At the LDA level, ZrTiSe2Te2 in P3m1 (-0.5% uniaxial strain along [11-20]) shows a calculated energy gap of 0.00 eV.
At the GGA-PBEsol level, InAl4N5 in R3m (remark: doubtful: the k-mesh, or the interpolation on it, may be too coarse) shows a c-axis κ_lat at 300 K of 23.48 W/m·K.
At the evGW0@r²SCAN level, Na3In3SeS5 in P31m (at 2 GPa) shows a calculated minimum direct band gap of 3.446 eV.
At the SCAN+rVV10 level, yttrium orthochromite in R-3c (remark: not the ground state) shows a magnetic moment per atom of 0.60 Bohr magnetons per atom.
According to r²SCAN, the ruthenium iridium oxide RuIr3O8 in R-3 has a bulk resistivity at room temperature of 22.4 μΩ cm.
According to PET-MAD-S 1.6 (machine-learned potential), HfAg in P4/nmm has a maximum zone-centre phonon frequency ω_max of the modelled cell of 161.3 cm-1.
At the r²SCAN level, intermetallic W3Fe5 in P4/mmm (at 3 GPa) shows a cell volume per atom of 12.9 Å^3/atom.
At the GGA-PBEsol level, FrAu2CuTe2 in C2/m shows a ΔE_f of -0.27 eV atom⁻¹.
According to LDA, In2SSe2 in R-3m has a calculated energy gap of 0.19 eV.
Experiment gives GeP (C2/m) a highest zone-centre phonon of 375 cm⁻¹ (single crystal, polarised Raman). According to r²SCAN, tetragonal germanium monophosphide (remark: without LO-TO splitting) has a highest phonon wavenumber at q = 0 (without LO–TO splitting) of 335 cm-1.
At the GGA-PBEsol level, In2Al3As5 in I-4m2 (at 1 GPa) (remark: without LO-TO splitting) shows a highest phonon wavenumber at q = 0 (without LO–TO splitting) of 370 cm-1.
According to GGA-PBEsol, monoclinic aluminum orthoniobate has an average ε_∞ of 4.192 and a long-wavelength refractive index n_∞ averaged over polarisation directions of 2.047.
At the GGA-PBEsol level, InGa2NAs2 in Cm shows a transverse elastic wave velocity in the polycrystal of 2.652 km/s and a Debye temperature (elastic) of 325.8 K.
At the LDA level, the yttrium gold phosphide YAu3P in I4mm shows a cell volume per atom of 18.7 Å^3/atom.
According to HISS+SOC, intermetallic BaPdAgZn in R3m has a calculated energy gap of 0.00 eV.
At the PBEsol+DMFT level, intermetallic Ti2Zn2Sn in Cmmm shows a largest screened d-shell local moment in the paramagnetic phase of 0.279 Bohr magnetons, a largest instantaneous d-shell moment m_inst of 1.733 Bohr magnetons and a quasi-particle mass in units of the bare band mass of 1.285.